Simulation summary

r²SCAN run on Li4Sr3Ge2N6 (C2/m) finished: volume = 13.1 Å³ per atom; vs measured: volume = 12.94 Å³/atom (diffraction)
r2SCAN+U run on MnAl2Cl8 (C2/m) finished: volume = 28.4 Å³ per atom
r2SCANh run on sulvanite Cu3NbSe4 (P-43m) finished: volume = 22.9 Å³ per atom
r2SCAN+rVV10 run on Sr(OH)2·2H2O (Aea2) finished: magnetic moment = 0.00 μB per atom
r2SCAN+D4 run on yttrium oxide bromide (YOBr) (P4/nmm), orbitals: Br O Y finished: calculated excess of a free layer's least direct gap over its band gap = 0.00 eV, depth of a free layer's highest filled level below the vacuum's = 7.58 eV, step in the vacuum level across a free layer = 0.00 eV, calculated excess of a free layer's band gap over the crystal's = 0.35 eV, net moment of a free layer = 0 μB per nm²
r²SCAN run on RbGa11O17 (P63/mmc) finished: formation energy = -2.09 eV per atom
r²SCAN run on VW2CP (Cmcm) finished: density = 12.45 g/cm³, energy above competing phases = 140 meV/atom, cohesive energy = 6.62 eV/atom, states at Fermi level = 0.67 per eV per atom
r2SCAN+rVV10 run on U3Ni3Sb4 (I-43d) finished: density = 11.05 g/cm³, energy above competing phases = -109 meV/atom, cohesive energy = 5.02 eV/atom
r²SCAN run on LaCrIrO6 (P312) finished: volume = 13.1 Å³ per atom
an estimate of Ce³⁺'s light (PBEsol ΔSCF and a learned potential's force constants) run on NaLuO2 (R-3m) finished: estimated Stokes shift of Ce³⁺ = 0.15 eV, estimated width of each of Ce³⁺'s two emission bands at 300 K = 167 meV
r²SCAN run on NbFeGe (Pnma) finished: formation energy = -0.36 eV per atom
a fit to the RPA's screening (on r2SCAN's bands) run on CsLiZnS2 (I-4m2) finished: inverse range of the screening = 1.25 Å⁻¹
HSE run on CuTaO2I2 (Cmcm) finished: calculated band gap = 0.70 eV
r2SCAN+U run on CsCo(SeO4)2 (P-3) finished: volume = 16.4 Å³ per atom
GGA-PBEsol run on Li2MnS2 (I212121) finished: magnetic moment = 0.00 μB per atom
r²SCAN run on Zn2SiO4 (I-42d) finished: volume = 11.3 Å³ per atom; vs measured: Zn2SiO4 (R-3): volume = 12.46 Å³/atom (diffraction)